InAl2As2P (P3m1) | PET-OMAD-S (machine-learned potential) | formation energy: -0.36 eV/atom
tetragonal PtAl₂ (platinum dialuminide) (I4/mcm, #140) | DFT-LDA | formation energy: -0.72 eV/atom; vs expt.: PtAl2 (Fm-3m): formation enthalpy = -252 kJ/mol (quoted from the de Boer and Pretorius compilations)
tetragonal Cd₂SiO₄ (cadmium orthosilicate) (I4/mmm, #139) | RPBE (remark: doubtful: it includes the strain energy of another functional's geometry) | formation energy: -1.38 eV/atom
hexagonal WSeTe (P6̄m2, #187) | r2SCAN+rVV10 (remark: doubtful: it includes the strain energy of another functional's geometry) | formation energy: -0.30 eV/atom
tetragonal TiTa₂Co₉ (P4/mmm, #123) | GGA-PBEsol | formation energy: -0.28 eV/atom
tetragonal BaSrPtO₄ (I4mm, #107) | GGA-PBE | formation energy: -1.82 eV/atom
rhombohedral Cd₄S₃Te (R3̄m, #166) | DFT-LDA (remark: doubtful: it includes the strain energy of another functional's geometry) | formation energy: -0.47 eV/atom
tetragonal Sn₂SrCaZr₄O₁₂ (I4/mmm, #139) | r²SCAN (remark: doubtful: it includes the strain energy of another functional's geometry) | formation energy: -3.00 eV/atom
rhombohedral RuIr₃GeSi₃ (R3, #146) | DFT-LDA | formation energy: -0.49 eV/atom
tetragonal Ga₃PSb₂ (I4/mmm, #139) | GGA-PBE | formation energy: 0.08 eV/atom
trigonal Cd₃STe₂ (P3m1, #156) | GGA-PBEsol | formation energy: -0.42 eV/atom
tetragonal Li₄WO₄ (I4/m, #87) | GGA-PBE | formation energy: -1.98 eV/atom